First-principles data

r2SCAN gives trigonal Ag1 Ba1 Cr1 F6 [#163] a largest spin moment on one atom of 2.880 μB.
vdW-DF-C09 predicts that orthorhombic Fe1 Li1 Nb1 O4 [#74] (strained +1.5% in shear between [100] and [010]) has a largest spin moment on one atom of 3.583 μB.
PBE+U predicts that orthorhombic Fe2 Ga3 Li1 O8 [#53] has a largest spin moment on one atom of 4.300 μB.
rev-vdW-DF2 predicts that orthorhombic Br2 Mn1 O2 Ti1 [#25] has a largest spin moment on one atom of 4.304 μB.
LDA predicts that corundum V2O3 [R-3c] (+1.5% biaxial strain in the (0001) plane) has a largest spin moment on one atom of 0.928 μB. In experiments on unstrained V2O3 (R-3c), the ordered moment is 1.2 μB (for V).
PBE0 gives ilmenite cobalt metatitanate (+3% equibiaxial strain in (10-10)) a largest spin moment on one atom of 2.611 μB. In experiments on unstrained CoTiO3 (ilmenite, R-3), the ordered moment is 3.08 μB (for Co, 1.5 K, neutron powder diffraction).
PBE gives monoclinic As6 Fe1 Ni1 [#12] a largest spin moment on one atom of 0.000 μB.
vdW-DF-C09 gives monoclinic Cr1 H1 O2 [#6] a largest spin moment on one atom of 2.587 μB.
PBE+U predicts that Ba2InNiO5 [Fmmm] has a largest spin moment on one atom of 1.670 μB.
PBE predicts that Lu4Ni2C5 [Pmm2] has a largest spin moment on one atom of 0.000 μB.
r2SCAN gives Fe4OF7 [Pc] a largest spin moment on one atom of 3.990 μB.
PBE predicts that orthorhombic As1 Co1 Ta1 [#62] has a largest spin moment on one atom of 0.000 μB.
PBEsol predicts that tetragonal chromium mononitride (CrN) [#139] (strained +1.5% in shear between [110] and [001]) has a largest spin moment on one atom of 2.175 μB, an energy relative to the unstrained cell of 0.504 meV/atom and a shear stress of 1.290 GPa. When unstrained CrN (orthorhombic antiferromagnetic, Pnma) is measured, the ordered moment is 2.36 μB (for Cr, neutron diffraction).
vdW-DF-C09 predicts that Ti2FeAlO6 [Pmm2] (remark: doubtful) has a largest spin moment on one atom of 3.559 μB.
WC predicts that Hf2TaTiO8 [Pmm2] has a largest spin moment on one atom of 0.796 μB.
LAK predicts that hexagonal Mn3 Sn1 [#194] (+1% equibiaxial strain in (0001)) has a largest spin moment on one atom of 3.175 μB. In experiments on unstrained Mn3 Sn1 (P63/mmc), the ordered moment is 3 μB (for Mn, by neutron diffraction).